DFT results

At the GGA-PBEsol level, zinc-blende HgS (remark: doubtful) shows a formation enthalpy of -0.2 eV/atom. In experiments on HgS (F-43m), the formation enthalpy is -53.56 kJ/mol, or -0.2776 eV/atom (black, 298 K). According to r²SCAN, orthorhombic BaGeO3 (P2_12_12_1, #19) (remark: doubtful: it includes the strain energy of another functional's geometry) has a formation enthalpy of -2.5 eV/atom. At the GGA-PBEsol level, tetragonal TaIrCo2 (P4/mmm, #123) shows a formation enthalpy of -0.4 eV/atom. At the GGA-PBE level, monoclinic YInGa4Al2N8 (Pm, #6) (remark: doubtful: it includes the strain energy of another functional's geometry) shows a formation enthalpy of -0.8 eV/atom. According to PET-OMat-S (machine-learned potential), rhombohedral Mg2CuAg3 (R-3m, #166) has a formation enthalpy of -0.1 eV/atom. At the revTPSS level, monoclinic InAlSTe (C2, #5) shows a formation enthalpy of -0.4 eV/atom. According to GGA-PBE, monoclinic WMoIn2As2 (C2/m, #12) (remark: doubtful: it includes the strain energy of another functional's geometry) has a formation enthalpy of 0.3 eV/atom. According to GGA-PBEsol, WC-type MoP has a formation enthalpy of -0.8 eV/atom. According to r2SCAN+rVV10, monoclinic Pb5S2Se3 (C2/m, #12) (remark: doubtful: it includes the strain energy of another functional's geometry) has a formation enthalpy of -0.7 eV/atom. At the MACE-MPA-0 (machine-learned potential) level, corundum-type Ti2O3 shows a formation enthalpy of -3.0 eV/atom. Experiment gives it a formation enthalpy of -1521.6 kJ/mol (298 K). At the PET-MAD-S 1.6+D3(BJ) (machine-learned potential) level, monoclinic YGaInN3 (Cc, #9) shows a formation enthalpy of -0.9 eV/atom. According to GGA-PBEsol, Mn2FeCo2Ni7 (Pm) has a formation enthalpy of 0.0 eV/atom. According to r²SCAN, zinc-blende GaSb (F-43m) (remark: doubtful: it includes the strain energy of another functional's geometry) has a formation enthalpy of -0.2 eV/atom. In the lab, it shows a formation enthalpy of -41.9 kJ/mol. According to rev-vdW-DF2, a two-dimensional structure of monoclinic SnPtSe4 (P2_1/m, #11) (thickness 1 layer) has a formation enthalpy of -0.3 eV/atom. At the vdW-DF-cx level, Ruddlesden-Popper Ba2ZrO4 (remark: doubtful: it includes the strain energy of another functional's geometry) shows a formation enthalpy of -3.4 eV/atom. At the r²SCAN level, GaBP2 (Pmc21) shows a formation enthalpy of -0.3 eV/atom. According to GGA-PBEsol, NiAs-type NiTe (remark: doubtful) has a formation enthalpy of -0.2 eV/atom. In the lab, it shows a formation enthalpy of -8.52 kcal/mol, or -0.185 eV/atom (NiAs type, 298 K). According to r2SCAN+rVV10, rhombohedral SnSb2S2Te2 (R3m, #160) (remark: doubtful: it includes the strain energy of another functional's geometry) has a formation enthalpy of -0.2 eV/atom. According to r2SCAN+rVV10, HfZrH4 (Imma) has a formation enthalpy of -0.6 eV/atom. At the GGA-PBE level, monoclinic YSc2N3 (C2/m, #12) shows a formation enthalpy of -1.8 eV/atom. According to PBE+D3, hexagonal BaSrH3NO6 (P-6, #174) has a formation enthalpy of -1.7 eV/atom. According to WC, tetragonal Sr2S3 (I4_1md, #109) (remark: doubtful: it includes the strain energy of another functional's geometry) has a formation enthalpy of -1.7 eV/atom. At the GGA-PBEsol level, a two-dimensional structure of Zr3TiTe4P2 shows a formation enthalpy of -1.1 eV/atom. At the r²SCAN level, Sc3In2GaN6 (P2/m) (remark: doubtful: it includes the strain energy of another functional's geometry) shows a formation enthalpy of -1.1 eV/atom. According to GGA-PBEsol, orthorhombic MoWSi4 (Cmmm, #65) has a formation enthalpy of -0.5 eV/atom. According to GGA-PBE, monoclinic NiCu6 (C2/m, #12) has a formation enthalpy of 0.0 eV/atom. According to GGA-PBEsol, rhombohedral Cs3RbO2 (R-3m, #166) has a formation enthalpy of -1.0 eV/atom. At the PBE+D3(BJ) level, a two-dimensional structure of monoclinic MgSn5O6 (Pm, #6) (thickness 1 layer) shows a formation enthalpy of -1.4 eV/atom. According to GGA-PBE, rhombohedral GeSb2Te4 (R-3m, #166) has a formation enthalpy of 0.0 eV/atom. In experiments on it, the formation enthalpy is -79.14 kJ/mol, or -0.1172 eV/atom (layered tetradymite-like, 298 K, silver-saturated, extrapolated from 455-505 K, EMF of galvanic cells). At the LAK level, SnPb2SiO8 (P2) (remark: doubtful: it includes the strain energy of another functional's geometry) shows a formation enthalpy of -1.7 eV/atom. At the PBE+D3 level, monoclinic SrCa3O4 (C2/m, #12) (remark: doubtful: it includes the strain energy of another functional's geometry) shows a formation enthalpy of -3.0 eV/atom. According to revTPSS, a sheet of MgSn3O4 (Pmm2) (1 layer) (remark: doubtful: it includes the strain energy of another functional's geometry) has a formation enthalpy of -1.5 eV/atom.